Q: What does r²SCAN give for NpCo2 (space group Fd-3m) (+2.25% biaxial strain in the (001) plane)?
A: The density of electronic states g(E) within roughly 0.2 eV on either side of the Fermi level is 1.634 states/eV per atom, the spin polarisation of the electronic states near the Fermi level is 63.39 % and the maximum local spin moment is 3.610 μB.
As measured, unstrained NpCo2 (cubic Laves phase (MgCu2 type), Fd-3m) has an ordered moment of 0.5 μB (for Np, neutron diffraction or Mössbauer).

Q: What does CHGNet 0.3.0 (machine-learned potential) give for D019 Fe3Ga (-1% uniaxial strain along [0001])?
A: The average volume per atom is 12.1 A^3/atom.
Experiment gives unstrained Fe3Ga (Pm-3m) a volume of 12.67 Å³/atom (diffraction).

Task: estimate the HSE result for chromium bismuth telluride (CrBi4Te7) (space group C2/m) (+1.6% biaxial strain in the (010) plane).
Answer: total magnetic moment per atom 0.33 μB/atom

Task: estimate the r2SCAN+D3(BJ)-ATM result for Sc4Ir3 (space group R-3m) (+1% uniaxial strain along [11-20], other dimensions held).
Answer: density of electronic states g(E) within roughly 0.2 eV on either side of the Fermi level 0.590 states/eV per atom

Task: estimate the r²SCAN result for Cr4NiGaS8 (space group F-43m) (remark: doubtful: the run may have ended in a false, metastable or unconverged electronic or spin state).
Answer: lowest zone-centre optic mode frequency (negative when imaginary) -264.5 cm-1

Q: What does mBEEF give for O6 Pd2 Se1 Te1 (space group Cm) (-1% uniaxial strain along [010])?
A: The electron band mass is 0.91 m₀.

Q: What does r²SCAN give for zirconium tantalum nitride (Zr3Ta5N8) (space group Amm2)?
A: The elastic-constant Debye temperature T_D is 587.7 K.

Task: estimate the mBJ result for ordered Cd0.2Hg0.2Zn0.6Se (space group Imm2) (+1% biaxial strain in the (001) plane).
Answer: electron band mass 0.17 m₀

Task: estimate the rMS-RPBEl result for hafnium zirconium platinum antimonide (Hf3Zr3PtSb2) (space group P-62m).
Answer: density of electronic states g(E) within roughly 0.2 eV on either side of the Fermi level 0.607 states/eV per atom

Q: What does GGA-PBEsol give for ScNbRuIn (space group P4mm) (-0.8% uniaxial strain along [100])?
A: The average volume per atom is 18.1 A^3/atom.

Task: estimate the PET-OMat-S (machine-learned potential) result for Br1 Cl2 I1 Pd1 Rb2 (space group Amm2).
Answer: formation energy per atom -1.38 eV atom⁻¹

Q: What does HSE give for Co4 Ge2 Si2 V3 (space group Immm)?
A: The average volume per atom is 12.1 A^3/atom.

Task: estimate the r2SCAN+D3(BJ) result for C2H6S6 (space group P2_1/c).
Answer: d_avg (S site to first-shell neighbours) 1.645 Å

Q: What does EV93 give for corundum-type indium oxide (-3% uniaxial strain along [1-100]) (remark: doubtful)?
A: The harmonic average of the effective mass of holes over crystal directions is 1.502 m₀.

Task: estimate the MACE-MPA-0 (machine-learned potential) result for ordered Ga0.375Al0.625Sb0.875As0.125 (space group R3m).
Answer: G_H 25.92 GPa, E_VRH 66.87 GPa, elastic stiffness c11 93.03 GPa, elastic stiffness c12 35.49 GPa, elastic stiffness c13 29.65 GPa and elastic stiffness c33 101.7 GPa

Q: What does SevenNet-0 (machine-learned potential) give for Cu2 Hg1 S2 Se2 Sn1 (space group Fmm2) (-0.8% biaxial strain in the (001) plane)?
A: The ΔE vs. the undeformed cell is 0.501 meV per atom and the average in-plane stress (tensile positive) is -0.427 GPa.

Q: What does r²SCAN give for Au1 C2 Cr4 Ge1 (space group P-6m2)?
A: The B_0 is 217 GPa.

Q: What does r²SCAN give for Au5Sn intermetallic (space group R32) (+4.5% shear strain between [0001] and [1-100])?
A: The density of electronic states g(E) within roughly 0.2 eV on either side of the Fermi level is 0.273 states/eV per atom and the tangential stress is 1.308 GPa.

Q: What does r²SCAN give for C1 In2 S1 (space group I-42d) (+1.5% uniaxial strain along [110])?
A: The electron band mass is 0.09 m₀.

Task: estimate the EAM (force field) result for Pt4Au3 intermetallic (space group R3) (remark: without LO-TO splitting).
Answer: top zone-centre optical mode 136 cm-1

Task: estimate the r²SCAN result for Ga1 H1 Si1 Sr1 (space group P3m1) (+2.4% biaxial strain in the (10-10) plane).
Answer: ΔE vs. the undeformed cell 7.638 meV per atom and average in-plane stress (tensile positive) 2.631 GPa

Q: What does MACE-MPA-0 (machine-learned potential) give for Al7 As2 P5 (space group R3m) (remark: without LO-TO splitting)?
A: The top zone-centre optical mode is 443 cm-1.

Task: estimate the EAM (force field) result for Cu2Al5 intermetallic (space group I4/mmm) (-0.75% biaxial strain in the (100) plane).
Answer: ΔE vs. the undeformed cell 1.111 meV per atom and average in-plane stress (tensile positive) -1.661 GPa

Task: estimate the r2SCAN+D3(BJ) result for C8H6N2O2Te4 (space group P-1) (at 1.5 GPa).
Answer: density ρ 3.883 g/cc, mean nearest-neighbour distance 1.367 Å and d_avg (Te site to first-shell neighbours) 2.059 Å

Task: estimate the PET-OMat-S (machine-learned potential) result for Co3AgAu3 intermetallic (space group I4mm).
Answer: average volume per atom 15.0 A^3/atom

Task: estimate the GGA-PBEsol result for barium zinc tungstate (space group Fm-3m).
Answer: formation energy per atom -2.57 eV atom⁻¹

Q: What does GGA-PBEsol give for barium cadmium phosphide (BaCd2P2) (space group P-3m1) (-1.5% biaxial strain in the (11-20) plane)?
A: The theoretical energy gap is 0.65 eV.
In experiments on unstrained BaCd2P2 (P-3m1), the band gap is 1.46 eV (powder, photoluminescence).

Q: What does GGA-PBEsol give for sodium thallium chloride (Na2TlCl5) (space group I4mm) (remark: without LO-TO splitting)?
A: The top zone-centre optical mode is 284 cm-1.

Q: What does LDA give for manganese gallium silicide (Mn2Ga2Si) (space group P-3m1) (spins ferromagnetic)?
A: The theoretical energy gap is 0.00 eV.

Task: estimate the GGA-PBEsol result for a sheet of ordered Sb2S0.5Se0.5Te2 (+2% uniaxial strain along a shortest lattice vector).
Answer: electron band mass 0.11 m₀

Q: What does PBEsol+DMFT give for ruthenium(III) iodide (space group P6_3/mcm) (+3% shear strain between [0001] and [1-100])?
A: The theoretical energy gap is 0.00 eV.

Q: What does PET-OMat-S (machine-learned potential) give for Cl4 La3 Nd1 Te4 (space group P-1)?
A: The formation energy per atom is -2.03 eV atom⁻¹.